First-principles data

Crystal & Space group & Case & Method & Remark & Result & measured \\
\hline
La$_2$NiCu & Fm$\bar{3}$m, cubic & - & OFR2 & doubtful: it includes the strain energy of another functional's geometry & formation energy -0.2 eV per atom & - \\
BAl$_4$P$_4$As & I$\bar{4}$, tetragonal & - & r2SCAN & - & hole mass (harmonic mean over directions) 0.331 m_e; shear modulus (Hill average) 61.56 GPa; Young's modulus (Hill average) 152.8 GPa; elastic constant C11 166.9 GPa; elastic constant C12 56.84 GPa & - \\
ScInAl$_2$N$_4$ & Cmmm, orthorhombic & 6 GPa & HSE06 & - & calculated smallest direct gap 3.931 eV & - \\
SrAg2AlSe4 & I222 & - & r2SCAN & - & volume 25 Å³ per atom & - \\
In$_2$PAs & Pm, monoclinic & +0.8% (001) biaxial strain & PBEsol & - & energy relative to the unstrained cell 1.136 meV/atom; mean in-plane stress, positive in tension 0.825 GPa & - \\
cubic SrVO3 & Pm-3m & +6.75% shear strain between [110] and [001] & revTPSS & doubtful: the k-mesh, or the interpolation on it, may be too coarse & magnetic moment 0.1 μB per atom & - \\
MnZnCr$_3$AlSe$_8$ & R3m, rhombohedral & - & r2SCAN & - & magnetic moment 1.0 μB per atom & - \\
BaNiSn$_2$ & Cmcm, orthorhombic & - & r2SCAN & - & elastic Debye temperature 241.7 K & - \\
carbon dioxide (CO$_2$) & Pbcn, orthorhombic & - & optB86b-vdW & - & calculated smallest direct gap 6.495 eV & - \\
Ti$_2$TaMoC$_3$ & P1, triclinic & - & HSE12 & - & density of states within about 0.4 eV of the Fermi level 0.256 states/eV per atom & - \\
Mg$_2$TiHg & P4/mmm, tetragonal & - & MS2 & - & density of states within about 0.2 eV of the Fermi level 0.770 states/eV per atom; mean Fermi velocity 3.670 10⁵ m/s & - \\
La$_2$Ir$_4$GeSi$_3$ & P$\bar{4}$m2, tetragonal & - & PET-OMat-S (machine-learned potential) & - & formation energy -1.0 eV per atom & - \\
K$_3$Ag$_3$SbAs & R3m, rhombohedral & 4.5 GPa & PBEsol & - & median energy of the optical transitions 2.505 eV & - \\
Mg$_2$Hf$_2$Pt$_4$SbAs$_3$ & C2, monoclinic & -2.4% (001) biaxial strain & optPBE-vdW & - & calculated band gap 0.0 eV & - \\
Hg$_2$Sn$_2$STe$_3$ & Pmmm, orthorhombic & - & r2SCAN & - & volume 28 Å³ per atom & - \\
Ti2Nb3Cu5 & P4/mmm & - & r2SCAN & - & volume 14 Å³ per atom & - \\
YCo$_2$NiGa$_4$ & R$\bar{3}$m, rhombohedral & uniaxial strain ∥ [0001]: -1.5% & PBEsol & - & volume 14 Å³ per atom & - \\
Sr$_2$Ca$_2$AsBiO & I4mm, tetragonal & - & r2SCAN & - & onset of strong absorption (10 per μm) 2.368 eV; reflectance at 589 nm 28.29 %; refractive index at 589 nm 3.256; refractive index at 193 nm 1.266; extinction coefficient at 193 nm 1.818 & - \\
Cd$_3$STe$_2$ & P3m1, trigonal & - & GAM & - & elastic constant C33 62.08 GPa; elastic constant C44 11.49 GPa; Poisson's ratio (Hill average) 0.326; longitudinal speed of sound in a polycrystal 3.193 km/s; transverse speed of sound in a polycrystal 1.622 km/s; elastic Debye temperature 166.3 K & - \\
SrZn$_2$Sb$_2$ & P$\bar{3}$m1, trigonal & uniaxial strain ∥ [1$\bar{1}$00]: +1.2% & PET-MAD-S 1.6 (machine-learned potential) & - & volume 27 Å³ per atom & unstrained SrZn2Sb2 (P-3m1): volume 27.06 Å³/atom (diffraction) \\
NbMoSiC$_3$ & P3m1, trigonal & P3m1 site ordering, fraction of unlike pairs = 36% & PBEsol & - & volume 12 Å³ per atom & - \\
titanium diselenide (TiSe$_2$) & R$\bar{3}$m, rhombohedral & 4 GPa & rMS-RPBEl & - & density of states within about 0.2 eV of the Fermi level 0.278 states/eV per atom; mean Fermi velocity 4.186 10⁵ m/s & - \\
H$_6$VO$_3$F$_3$ & R3m, rhombohedral & - & HSE06 & - & largest spin moment on one atom 1.873 μB; median energy of the optical transitions 15.78 eV & - \\
Co$_2$NiGa & P4/mmm, tetragonal & FM configuration & PBEsol & - & volume 11 Å³ per atom & - \\